DFT results

| Compound | Symmetry | Case | Functional | Remark | Result | experiment |
|---|---|---|---|---|---|---|
| Cs2Sr2PAs | #99 | - | GGA-PBEsol | - | bulk modulus 20 GPa | - |
| ZrNbW4Cr2N4 | #107 | ε_[001] = +1.2%, uniaxial | r²SCAN | - | atomic volume 11.8 Å^3/atom | - |
| MgNb2O5 | #63 | - | r²SCAN | - | median energy of optical transitions 2.239 eV | - |
| NiPd4In | Cmmm | - | CHGNet 0.3.0 (machine-learned potential) | - | atomic volume 15.6 Å^3/atom | - |
| ordered GaSe0.625S0.375 | #156 | - | r2SCAN+D4 | - | calculated min. direct gap 1.548 eV | - |
| BaLuAgS3 | #63 | - | GGA-PBEsol | - | hole conductivity effective mass (directional harmonic mean) 0.515 m_0 | - |
| C28H24N2O4Se4 | #2 | - | BLYP+D3 | doubtful | hole conductivity effective mass (directional harmonic mean) 5.491 m_0 | - |
| C6H8N3O5Re | #2 | at 4 GPa | r2SCAN+D3(BJ) | - | longest center-to-vertex distance in the Re coordination polyhedron 1.737 Å; relative volume change -13.84 % | - |
| SrZn2PbTe4 | #10 | - | GGA-PBEsol | - | atomic volume 28.5 Å^3/atom | - |
| Zr8OsRu | #2 | ε_[001] = -0.8%, uniaxial | PET-OMat-S (machine-learned potential) | - | atomic volume 20.8 Å^3/atom | - |
| Au5Ag4Bi | #156 | - | PET-OMAD-S (machine-learned potential) | - | atomic volume 20.3 Å^3/atom | - |
| C6H10S2 | #14 | -1.5% equibiaxial strain in (001) | HSE06+D3 | - | atomic volume 10.6 Å^3/atom | - |
| CaIn2SrCl6 | #146 | - | PET-OMAD-S (machine-learned potential) | - | bulk modulus 20 GPa | - |
| TiPt2CoGe2 | P-6m2 | - | r²SCAN | doubtful | ΔE_f -0.20 eV/atom | - |
| ordered Hf0.5Zr0.5B2 | #191 | - | r2SCAN+D3(BJ)-ATM | - | near-Fermi-level density of states (DOS, window half-width ≈ 0.2 eV) 0.099 states/eV per atom | - |
| Sr3Mg2P4 | #12 | -1% equibiaxial strain in (100) | PET-OMat-S (machine-learned potential) | - | elastic strain energy 1.710 meV per atom; ⟨σ_∥⟩ (tension positive) -1.119 GPa | - |
| C11H15CuCl2N2O2 | #1 | - | PBEsol0 | - | calculated bandgap 2.17 eV | - |
| C28H32CdO9 | #5 | at 1.5 GPa | DD-RSH-CAM+SOC | - | calculated bandgap 5.14 eV | - |
| Ga2Se2Te | #109 | +1.5% equibiaxial strain in (001) | r²SCAN | - | effective mass of electrons 0.43 m_0 | - |
| Hg2Cd2S3Se | #25 | - | HSE06 | - | ρ 6.244 g/cm^3; mean NN distance 2.570 Å; unit cell dimension a 4.229 Å; b 8.465 Å; lattice parameter c 5.951 Å; ⟨d⟩ from the Hg site to its 4 NNs 2.595 Å | - |
| CoIn2 | #225 | - | HSE06 | doubtful: a missing or small moment may come from starting with too little spin, or none; without LO-TO splitting | highest optical phonon frequency at Γ 185 cm-1 | - |
| Co3Ni | #139 | ε_[110] = +2%, uniaxial | MS-B86bl | - | near-Fermi-level density of states (DOS, window half-width ≈ 0.2 eV) 0.776 states/eV per atom; spin polarisation near the Fermi level -62.78 %; highest spin magnetic moment among all atomic sites 1.901 μ_B | - |
| V2Ru3Ir3 | #166 | - | SOGGA | - | near-Fermi-level density of states (DOS, window half-width ≈ 0.2 eV) 0.757 states/eV per atom | - |
| Mg2In3MnS8 | #166 | - | MS2 | - | ΔE_f -0.94 eV/atom | - |
| NbIrSi | #62 | - | MACE-MPA-0 (machine-learned potential) | - | bulk modulus 253 GPa | - |
| C7H10O5 | P1 | - | optB88-vdW | - | calculated min. direct gap 4.930 eV | - |
| AgF2H | #166 | - | GGA-PBEsol | - | calculated bandgap 1.41 eV | - |
| As2Te3 (arsenic tritelluride) | #167 | - | GGA-PBEsol | - | ΔE_f 0.11 eV/atom | As2Te3 (C2/m): formation enthalpy = -37.656 kJ/mol (298.15 K) |
| Mo2Ge | #162 | - | GGA-PBEsol | doubtful: it relaxed to a cell whose proportions differ from the given one's by over 8% | near-Fermi-level density of states (DOS, window half-width ≈ 0.2 eV) 0.598 states/eV per atom | - |
| AuCoS2 | #166 | - | GGA-PBEsol | - | elastic constant C33 371.1 GPa; elastic constant C44 26.01 GPa; polycrystalline Poisson's ratio ν (Hill average) 0.339; longitudinal wave speed c_L in a polycrystal 4.788 km s⁻¹; transverse acoustic velocity v_T in polycrystalline form 2.366 km s⁻¹; Debye temperature derived from elastic moduli 312.1 K | - |
| TiVMo2O6 | R3 | +2% uniaxial strain along [0001], other dimensions held | GGA-PBEsol | doubtful | near-Fermi-level density of states (DOS, window half-width ≈ 0.2 eV) 0.536 states/eV per atom; spin polarisation near the Fermi level -39.34 %; highest spin magnetic moment among all atomic sites 1.038 μ_B; elastic strain energy 5.258 meV per atom; uniaxial normal stress (compression negative) 8.542 GPa | - |
| A15 V3Pd | Pm-3n | +0.5% uniaxial strain along [111] | MEAM (force field) | - | atomic volume 14.3 Å^3/atom | unstrained V3Pd (Pm-3n): volume = 14.07 Å³/atom (diffraction) |